With PBEsol, we obtain for MnAg6Pt2 (space group Immm) a theoretical band gap of 0.00 eV.

With HSE06, we obtain for the neutral Y vacancy (VY) (site 1 of 2) in YScN2 (space group C2/m) (periodic cell with 32 atoms) a theoretical widest gap near the Fermi level of 1.524 eV and a theoretical gap between filled and empty levels of 0.000 eV.

Calculations on a film with its surfaces parallel to the (010) planes of BeHg4Te5 (~9 Å thick, indexed on the ordered crystal's axes, outermost Te replaced by S) with r²SCAN yield an electron affinity of 4.72 eV.

Calculations on Cu3Au-type MnPd3(111) (thickness t = 11.1 Å) with r²SCAN yield a spin polarisation near the Fermi level of -31.31 % and a largest spin moment on one atom of 4.252 μB.

With r²SCAN+rVV10, we obtain for BaAg5Zn2(010) (space group Immm) (thickness t = 11.4 Å) (remark: doubtful) a density of states within about 0.2 eV of the Fermi level of 0.361 states/eV per atom.

With r²SCAN+SOC, we obtain for Ca2PtAu(110) (space group P4/mmm) (thickness t = 9.9 Å) (remark: doubtful) a density of states within about 0.2 eV of the Fermi level of 0.458 states/eV per atom.

With PBEsol, we obtain for Mg4La4N4S3O (space group Cm) (remark: doubtful: the cell and its end members may not have kept one structure) an energy of mixing from MgLaNO and MgLaNS in the Pmc21 structure of 72.31 meV/atom.

Calculations on BaCoSO (space group P21/m) with r²SCANh yield a theoretical widest gap near the Fermi level of 2.719 eV, a theoretical gap between filled and empty levels of 2.719 eV and a largest spin moment on one atom of 2.414 μB. Experimentally, BaCoSO (Cmcm) has a band gap of 1.3 eV (single crystal, 295 K, optical conductivity from reflectance). Experimentally, BaCoSO (orthorhombic, BaZnSO type, Cmcm) has an ordered moment of 2.75 μB (for Co, neutron powder diffraction).

Calculations on Na2GaBO4 (space group I-4) with MACE-MPA-0 (machine-learned potential) yield a shear modulus (Hill average) of 47.53 GPa, a Young's modulus (Hill average) of 121.8 GPa, an elastic constant C11 of 198.4 GPa, an elastic constant C12 of 40.77 GPa, an elastic constant C13 of 75.94 GPa and an elastic constant C33 of 93.67 GPa.

With SevenNet-l3i5 (machine-learned potential), we obtain for NaMgCuF6 (space group P312) (remark: without LO-TO splitting) a highest zone-center phonon of 440 cm-1.

With r²SCAN, we obtain for Cs2GeF2Cl4(100) (space group I4/mmm) (thickness t = 14.0 Å) a theoretical smallest direct gap of 3.589 eV.

Calculations on Rh substituting for Cu in CuCNS (space group P63mc) (25% Rh) with HSE06 yield a theoretical widest gap near the Fermi level of 0.923 eV and a theoretical gap between filled and empty levels of 0.000 eV. Measurements on undoped CuCNS (P63mc) find a band gap of 3.6 eV.

With HSE06, we obtain for Hf2Nb2Zn (space group I4/mmm) (remark: doubtful: it includes the strain energy of another functional's geometry) a formation energy of -0.09 eV/atom.

With vdW-DF-cx, we obtain for Cd substituting for V in TiVCl6 (space group C2/m) (1 in 4) (remark: doubtful: it includes the strain energy of another functional's geometry) a substitution energy of 1.17 eV.

Calculations on AgCu4Al3 (space group Pmma) with BEEF-vdW yield a density of states within about 0.4 eV of the Fermi level of 0.237 states/eV per atom.

Calculations on ZrMn2P2(100) (space group I4/mmm) (thickness t = 3.8 Å) with PBEsol+SOC yield a surface energy of 2.54 J/m2.

Calculations on TiV3C2P2(11-20) (space group P3m1) (thickness t = 7.6 Å) with PBEsol yield a theoretical band gap of 0.00 eV.

With r²SCAN, we obtain for Hf3Si2(100) (space group P4/mbm) (thickness t = 17.4 Å) a density of states within about 0.2 eV of the Fermi level of 0.698 states/eV per atom.

Calculations on ordered In0.6Al0.4As (space group C2/m) with GAM yield a density of states within about 0.4 eV of the Fermi level of 0.472 states/eV per atom.

Calculations on CsRbBr2F2(100) (space group I4mm) (thickness t = 10.4 Å) with r²SCAN+D3(BJ) yield a theoretical smallest direct gap of 2.325 eV.

With PBEsol, we obtain for AgCrTiS4 (space group P2) (remark: doubtful: the moment doesn't fit the electron count, so bands are partly filled on this k-mesh) a largest spin moment on one atom of 2.549 μB.

Calculations on NpAsS (space group P4/nmm) with PBEsol+SOC (remark: doubtful: differences from other cells or methods may come from unequal k-meshes, smearings or other settings) yield a magnetic moment of 1.03 μB/atom.

With BEEF-vdW, we obtain for Zr6N (space group P-31m) a volume of 20.7 Å³/atom.

Calculations on Ru2Rh3Pt4(001) (space group C2/m) (thickness t = 11.6 Å) with HSE06 yield a theoretical band gap of 0.00 eV.